Computed values

CPH6F, ultrathin sheet / HSE06@PBE / computed smallest direct gap: 5.878 eV
Ga2AlPAs2 in I-4m2, +2% biaxial strain in the (001) plane / optB88-vdW / computed smallest direct gap: 0.655 eV
HfNF in F-43m, -2.4% uniaxial strain along [111] / GW (G₀W₀@LDA) (remark: doubtful: the step to a band edge, which was taken from another method's bands, may not hold here) / computed smallest direct gap: 5.602 eV
InN, +1% biaxial strain in the (0001) plane / r2SCAN meta-GGA (remark: doubtful: the gap is so narrow that the bands may be crossed or inverted) / computed smallest direct gap: 0.054 eV [expt.: unstrained InN (P63mc): band gap = 0.7 eV (approximate)]
beta-Zr2N2S / HSE03 / computed smallest direct gap: 2.414 eV
MgTe3 in P-421m / vdW-DF2 / computed smallest direct gap: 0.496 eV
K3TaO8 in I-42m / HSE06@PBE / computed smallest direct gap: 5.676 eV
ordered Sc0.25In0.375Al0.375N in Cmm2, +1.5% shear strain between [100] and [001] / HSE06 hybrid DFT / computed smallest direct gap: 2.625 eV
ordered Ge0.375Si0.625 in Cm, +3% uniaxial strain along [100], other dimensions held / GFN1-xTB (tight binding) / computed smallest direct gap: 0.566 eV
LuGa2AlO6 in R3 / HSE06 hybrid DFT / computed smallest direct gap: 5.165 eV
Mg4HfSiO8 in C2/m, at 16 GPa / r2SCAN meta-GGA / computed smallest direct gap: 4.356 eV
hexagonal BN, +2% uniaxial strain along [11-20] / GW (G₀W₀@PBE) / computed smallest direct gap: 5.051 eV [expt.: BN (hexagonal (h-BN), P63/mmc): smallest direct gap = 6.4 eV (film, 300 K, photocurrent spectroscopy)]
moissanite-6H (SiC), started as P63mc / HSEsol / computed smallest direct gap: 4.115 eV [expt.: SiC (cubic, F-43m): smallest direct gap = 6.0 eV (300 K)]
ordered Sn0.5Ge0.5Te, ultrathin sheet / PBE0@PBE / computed smallest direct gap: 1.734 eV
ordered ZnSn0.5Ge0.5O3 in R3 / DFT (PBEsol) / computed smallest direct gap: 1.635 eV
ordered Sc0.8Al0.2N in R-3m, -0.5% uniaxial strain along [11-20] / DFT (PBE) / computed smallest direct gap: 1.277 eV
PbCdSe2 in R-3m, +3% biaxial strain in the (0001) plane, other dimensions held / TPSS / computed smallest direct gap: 0.627 eV
ZrSiC2 in P63mc, -2.25% uniaxial strain along [0001] / HSE06@PBE / computed smallest direct gap: 1.711 eV
ordered PbS0.5Se0.5 in R-3m, +3% shear strain between [1-100] and [0001] / revPBE / computed smallest direct gap: 0.506 eV [expt.: unstrained PbS0.5Se0.5 (alloy, Fm-3m): band gap = 0.33 eV (300 K)]
Au2WS4 in P-42m, +3% uniaxial strain along [110], other dimensions held / GW (G₀W₀@PBEsol) / computed smallest direct gap: 1.831 eV
ScLuO3 in P3m1, on the lattice of AlLuO3 / WC / computed smallest direct gap: 4.120 eV
AlNO4 in P3_121 / r2SCAN meta-GGA / computed smallest direct gap: 6.106 eV
BaPbSn2O6 in P4/mmm, +1% uniaxial strain along [100], other dimensions held / DFT (PBE) / computed smallest direct gap: 1.461 eV
Cs2PbCdCl6 in P4/mmm, -0.5% biaxial strain in the (001) plane / HSE06@PBE / computed smallest direct gap: 2.989 eV
ordered In0.5Al0.25Ga0.25P0.75As0.25 in Amm2 / HSE06 hybrid DFT / computed smallest direct gap: 1.587 eV
ZrS2, ultrathin sheet / HSE06 hybrid DFT / computed smallest direct gap: 2.537 eV
ordered Hg0.5Zn0.5S in P3m1, +1.6% biaxial strain in the (0001) plane / DFT-LDA / computed smallest direct gap: 0.167 eV
ordered Sc0.25Ga0.25Al0.5N in Pm / HSE06 hybrid DFT / computed smallest direct gap: 4.503 eV
ZnPtO3 in Cmcm, at 6 GPa / RPBE / computed smallest direct gap: 1.610 eV
ordered Hg0.25Cd0.75S0.75Se0.25 in P3m1 / PBE0@PBE / computed smallest direct gap: 1.590 eV
In2GaP3 in I-4m2, on the lattice of In2GaAs3 / DFT-LDA / computed smallest direct gap: 0.176 eV
SrZrN2 in R-3m / HSE06@PBE / computed smallest direct gap: 1.862 eV